Computed values

- MnCu2SiSSe3 (space group No. 8): PBEsol Θ_D (elastic) 272.7 K, hole eff. mass (directional harmonic avg.) 0.353 mₑ
- Sc6Co2Ru3 (space group Immm): PBEsol mean density of states in a window of roughly ±0.4 eV centred on E_F 0.703 states/eV per atom, G_H 44.74 GPa, Young's modulus (Voigt–Reuss–Hill average) 119.8 GPa, Poisson's ratio (Voigt–Reuss–Hill average) 0.339, aggregate compressional wave velocity V_P 5.419 km/s, transverse wave speed c_T in a polycrystalline solid 2.675 km/s
- Pd2GdSi2 (space group No. 139), -4.5% uniaxial strain along [001]: r2SCAN magnetization M 1.43 μB/atom
- Ti6RuTeSe (space group P-6): HSE06 average volume per atom 16.6 Å^3/atom
- SnAgAu2 (space group No. 160): SevenNet-0 (machine-learned potential) average volume per atom 22.0 Å^3/atom
- Mn2SnAl (space group P4/mmm): PBEsol ΔE_f 0.09 eV per atom
- ordered Pb4CdSe0.5S2.5Te2 (space group No. 8): HSE06 computed smallest valence-to-conduction band gap at the same k-point 0.992 eV
- ordered LaAu2ZnAl0.5Ga0.5 (space group No. 21), +3.6% shear strain between [100] and [010]: HSE06 computed electronic band gap 0.00 eV
- Ga4CuNi5 (space group No. 123), -2.4% biaxial strain in the (001) plane, other dimensions held: SOGGA (remark: doubtful) strain energy per atom 16.74 meV per atom
- ordered Cd0.5Zn0.5Se0.75Te0.25 (space group No. 5), +1% biaxial strain in the (001) plane, other dimensions held: GW (G₀W₀@r²SCAN) computed electronic band gap 1.62 eV
- ordered Mg0.25Zn0.75S (space group No. 215): r²SCAN+SOC computed electronic band gap 2.92 eV; vs measured: Mg0.25Zn0.75S (alloy, P63mc): band gap 3.95 eV (film, 300 K, optical transmission)
- PtCo3Fe3Mn (space group No. 25), +2.4% biaxial strain in the (010) plane: r2SCAN magnetization M 2.28 μB/atom
- ordered Ge0.5Sn0.25Si0.25O2 (space group No. 47): r2SCAN average volume per atom 9.7 Å^3/atom
- Sc4TeS2 (space group No. 63), +1.5% biaxial strain in the (010) plane, other dimensions held: r2SCAN mean density of states in a window of roughly ±0.4 eV centred on E_F 0.597 states/eV per atom, strain energy per atom 5.271 meV per atom, average of the two in-plane principal stresses (tension taken as positive) 2.789 GPa
- In8Al2P8BiSb (space group No. 6), on the lattice of In8Al2As8BiSb: PBEsol computed electronic band gap 0.00 eV
- In2Ag2MgSr (space group No. 164): MS1 mean density of states in a window of roughly ±0.2 eV centred on E_F 0.393 states/eV per atom